First-principles data

Q: What does r2SCAN meta-GGA give for ScNiGa$_{2}$ [#63]?
A: The formation energy is -0.69 eV/atom.

Q: What does r2SCAN meta-GGA give for Zr$_{2}$Cu [#12]?
A: The formation energy is -0.08 eV/atom.
Measurements on Zr2Cu (I4/mmm) find a formation enthalpy of -32.85 kJ/mol (high-temperature calorimetry).

Task: estimate the DFT (PBE) result for SbPS$_{4}$ [#80].
Answer: total magnetic moment per atom 0.00 μB per atom

Task: estimate the r²SCAN+U result for FeSbO$_{4}$ [#88].
Answer: site magnetic moment (max.) 4.03 μB, saturation magnetization 0.00 T and ferromagnetic stabilization energy relative to the lowest competing magnetic order -76 meV per magnetic atom

Q: What does DFT (PBE) give for zircon ScVO$_{4}$?
A: The formation energy is -2.89 eV/atom.

Task: estimate the r²SCAN+U+rVV10 result for CrOF2 [C2/c].
Answer: mass density 4.00 g cm⁻³, formation energy with respect to competing phases 132 meV/atom and Fermi-level density of states 0.10 per eV per atom

Q: What does DFT (PBE) give for Lu7Pt2Sb2 [Imm2]?
A: The V/N is 25.8 Å³ per atom.

Q: What does r²SCAN+U give for NiMn$_{2}$F$_{6}$ [#146]?
A: The site magnetic moment (max.) is 4.22 μB, the saturation magnetization is 0.78 T and the ferromagnetic stabilization energy relative to the lowest competing magnetic order is -25 meV per magnetic atom.

Q: What does PBEsol+DMFT at 600 K give for LaMn$_{3}$V$_{4}$O$_{12}$ [#204] (double counting: following, kelvin: 600)?
A: The percentage of magnetic-ion-derived states at the poorer edge of the DMFT gap E$_{g}$, reported as 0 if E$_{g}$ is zero or set by a wide band is 83 % and the mean persistent Mn moment (DMFT) is 4.0 μB.

Task: estimate the r2SCAN meta-GGA result for 1T-Sc2CCl2 [P-3m1].
Answer: V/N 18.7 Å³ per atom

Task: estimate the DFT (PBE) result for SmTl$_{3}$ [#221].
Answer: mass density 11.37 g cm⁻³, formation energy with respect to competing phases -42 meV/atom and Fermi-level density of states 0.51 per eV per atom

Q: What does r²SCAN+rVV10 give for AcOI [#129]?
A: The total magnetic moment per atom is 0.00 μB per atom.